Simulation summary

compound  space group  system  theory  remark  result  experiment
MgHg2Zn2Se5  R3m  on the lattice of CdHg2Zn2Se5  PBEsol  -  B_0 50 GPa  -
RuAgF₆  R-3, No. 148  -  PET-OMat-S (machine-learned potential)  -  V/N 16.5 A^3/atom  -
Cu₅Zn₂Al  I4/mmm, No. 139  -  MACE-MPA-0 (machine-learned potential)  -  V/N 12.7 A^3/atom  -
V₄IrNi₃  R-3m, No. 166  at 1.5 GPa  MACE-MPA-0 (machine-learned potential)  -  V/N 12.8 A^3/atom  -
CaTiPb2O6  F-43m  on the lattice of SrTiPb2O6  HSE06  doubtful  hole effective mass m_h* harmonically averaged over directions 1.328 m0  -
Hf₂Sn₃Te₁₀  P-3m1, No. 164  (0001) in-plane biaxial strain of -1%  rev-vdW-DF2  -  V/N 31.3 A^3/atom  -
Cu₆Pd₂Sn₃Sb  Pmm2, No. 25  -  r2SCAN  -  average DOS within approximately ±0.4 eV of the Fermi level 0.382 states/eV per atom  -
Cd₆S₅Te  R3, No. 146  at 1.5 GPa  HSE06  -  calculated minimum direct band gap 1.966 eV  -
Ag₆BiAsO₈  R3, No. 146  -  PBEsol  doubtful: it relaxed to a cell whose proportions differ from the given one's by over 8%  V/N 14.1 A^3/atom  -
InBi  P42/mnm  -  PET-MAD-S 1.6+D3(BJ) (machine-learned potential)  -  V/N 40.0 A^3/atom  InBi (P4/nmm): volume = 29.88 Å³/atom (diffraction)
α-NbPt₃  -  -  PET-OMat-S (machine-learned potential)  -  formation energy from the elements -0.67 eV per atom  -
CaCu₄In₂Sn  R-3m, No. 166  -  BLYP  -  calculated band gap E_g 0.00 eV  -
TiZr₃S₄Se₄  P3m1, No. 156  uniaxially strained by +1% along [1-100], zero transverse strain  HSEsol  -  calculated minimum direct band gap 0.991 eV  -
Pd₃Ag₂  P4/mmm, No. 123  (001) in-plane biaxial strain of +1%  HSEsol  -  calculated band gap E_g 0.00 eV  -
YAgSSe  P2₁, No. 4  at 4 GPa  HSE06  -  distance from yttrium to the furthest atom in its first coordination sphere 2.836 angstrom; relative change in volume ΔV/V_0 -5.639 %  -
Mn₄C  Pm-3m, No. 221  -  HSE06  doubtful; without LO-TO splitting  ω_max(Γ) 540 cm^-1  -
IrSn  Pm-3m, No. 221  -  PBEsol  -  formation energy from the elements 0.07 eV per atom  -
InAlPAs  P3m1, No. 156  uniaxially strained by +3% along [1-100], zero transverse strain  r2SCAN  -  hole effective mass m_h* harmonically averaged over directions 0.223 m0; E(ε) − E(0) 8.112 meV atom⁻¹; stress along the uniaxial loading direction (positive for tension) 3.533 GPa  -
InGaAl2BP5  Cm  -  PBEsol  -  m_e* 0.35 m0  -
CdZnTe2  R3m  -1% biaxial strain in the (0001) plane  bond-order (force field)  -  E(ε) − E(0) 1.139 meV atom⁻¹; average in-plane normal stress (+ tensile, − compressive) -0.667 GPa  -
K2TaAlO6  P4/mmm  P4/mmm order with 33% unlike pairs  TM  doubtful  average DOS within approximately ±0.4 eV of the Fermi level 0.610 states/eV per atom  -
hcp Ru  P63/mmc  -  CHGNet 0.3.0 (machine-learned potential)  without LO-TO splitting  ω_max(Γ) 99 cm^-1  -
A15 Nb₃Si  -  +2.4% biaxial (111) strain at constant perpendicular cell length  PBEsol+DMFT  -  max. long-lived d moment (PM state) 0.160 Bohr magnetons; maximum short-time (τ = 0) d-shell moment 1.733 Bohr magnetons; QP mass enhancement 1.122  -
ZrTi₂Pt₂NiGe₃  P1, No. 1  ordering with P1 symmetry, 56% of pairs unlike  M06-2X  -  calculated band gap E_g 2.94 eV  -